Simulation summary

Compound, Symmetry, Case, experiment, Functional, Remark, Result
rhombohedral Ba2ClP, R-3m, +1.6% strain applied along the [11-20] axis, -, revPBE+D3(BJ), -, "energy relative to the unstrained cell 1.166 meV/atom; uniaxial stress, positive in tension 0.668 GPa"
tetragonal Fe2Ni5Pt, P4/mmm, -0.5% strain applied along the [001] axis, -, EAM (force field), -, volume 11.3 Å³/atom
trigonal AuBiPdSn, P3m1, -, -, MACE-MPA-0 (machine-learned potential), -, elastic constant C44 23.22 GPa; Poisson's ratio (Hill average) 0.388; longitudinal speed of sound in a polycrystal 2.998 km/s; transverse speed of sound in a polycrystal 1.281 km/s; elastic Debye temperature 150.5 K
LuIn2GaO6, R3, -, -, MACE-MPA-0+D3(BJ) (machine-learned potential), -, formation energy -2.36 eV/atom
monoclinic GeN2OSi, P21, -, -, PBE0@PBE, -, theoretical band gap 5.91 eV
tetragonal NbP, I41md, +1% (001) biaxial strain, -, MACE-MPA-0 (machine-learned potential), -, lowest optical phonon at the zone centre (negative if imaginary) 133.5 cm⁻¹
rhombohedral H4NbTi, R-3m, -, -, PET-OMat-S (machine-learned potential), -, elastic constant C44 28.85 GPa
trigonal Cd7MgS6Se2, P3m1, -, -, PET-MAD-S 1.6 (machine-learned potential), -, lowest optical phonon at the zone centre (negative if imaginary) 18.76 cm⁻¹
tetragonal As2CuNiSr, I-4m2, +0.75% (110) biaxial strain, -, PET-OMat-S (machine-learned potential), -, "energy relative to the unstrained cell 0.634 meV/atom; mean in-plane stress, positive in tension 0.732 GPa"
trigonal LiNaS2, P3m1, -, -, HSE06@PBE, -, theoretical band gap 2.07 eV
hexagonal AgCo, P-6m2, -, -, PBE, -, mean Fermi velocity 3.470 10⁵ m/s; spin polarisation near the Fermi level -69.47 %; largest spin moment on one atom 1.787 μB
rhombohedral AgO3Ta, R-3c, -, -, PBEsol, -, highest zone-centre vibration of the computed cell 903.7 cm⁻¹
WIr, P4/nmm, -, WIr (Pmma): volume 14.78 Å³/atom (diffraction), PBEsol, -, volume 14.9 Å³/atom
wurtzite AlAs, -, same cell size and shape as GaAs, "unstrained AlAs (F-43m): shear modulus 44 GPa, Young's modulus 116 GPa", r2SCAN, -, shear modulus (Hill average) 43.85 GPa; Young's modulus (Hill average) 110.7 GPa; elastic constant C11 142.6 GPa; elastic constant C12 53.00 GPa; elastic constant C13 36.30 GPa
β-AlH4Li, -, +1% strain applied along the [001] axis, -, PBEsol, -, mean transverse strain -0.133 %
trigonal InN3ScY, P-3m1, ordered P-3m1 structure with 33% unlike-atom pairs, -, PET-OMat-S (machine-learned potential), -, formation energy -1.13 eV/atom
trigonal AgFInN, P3m1, -, -, LDA, doubtful: it includes the strain energy of another functional's geometry, formation energy -0.15 eV/atom
monoclinic Al2InN4Sc, P2/m, +2% (001) biaxial strain, -, LAK, -, theoretical band gap 2.48 eV
chalcopyrite CuInTe2, -, +1.5% (110) biaxial strain, unstrained CuInTe2 (I-42d): volume 29.33 Å³/atom (diffraction), PBE, -, volume 31.9 Å³/atom
tetragonal CrMoO6, P4/mmm, -, -, CHGNet 0.3.0 (machine-learned potential), -, volume 13.1 Å³/atom
tetragonal BaCaO6Ta2, P4/mmm, P = 3 GPa, -, optB88-vdW, -, theoretical band gap 0.00 eV
monoclinic AlO3Sc, C2/m, +1.6% (001) biaxial strain, "unstrained AlO3Sc (Pnma): volume 9.30 Å³/atom (293 K, diffraction)", MACE-MPA-0 (machine-learned potential), -, volume 11.8 Å³/atom
InTe, P63/mmc, -, InTe (Fm-3m): volume 29.22 Å³/atom (diffraction), vdW-DF-cx, -, volume 35.6 Å³/atom
cubic double perovskite AgBr6Cs2In, -, -, -, PBEsol, -, lowest optical phonon at the zone centre (negative if imaginary) 12.11 cm⁻¹
InGa4As2Sb3, R3m, -, -, PBEsol, -, volume 27.4 Å³/atom
hexagonal Ge3N8Si3, P-6, -, -, r2SCAN, -, volume 11.3 Å³/atom
WMo3S8, P-6m2, -, -, rSCAN, -, hole mass (harmonic mean over directions) 0.768 m_e
tetragonal AlGaIn2Sb4, P-4m2, -1.2% (001) biaxial strain, -, MACE-MPA-0 (machine-learned potential), -, "energy relative to the unstrained cell 1.634 meV/atom; mean in-plane stress, positive in tension -0.668 GPa"
hexagonal BrNRe, P-6m2, -, -, PBE+rVV10L, -, theoretical band gap 0.00 eV
trigonal C5Si4Sn, P3m1, "(0001) in-plane biaxial strain of +1.5%, no out-of-plane cell relaxation", -, vdW-DF-C09, -, hole mass (harmonic mean over directions) 0.572 m_e
tetragonal Cu3Ni, I4/mmm, +1% strain applied along the [100] axis, -, PET-MAD-S 1.6 (machine-learned potential), -, "energy relative to the unstrained cell 0.394 meV/atom; uniaxial stress, positive in tension 1.111 GPa"
PbCaZrSnO6, F-43m, -, -, PBE, -, formation energy -2.31 eV/atom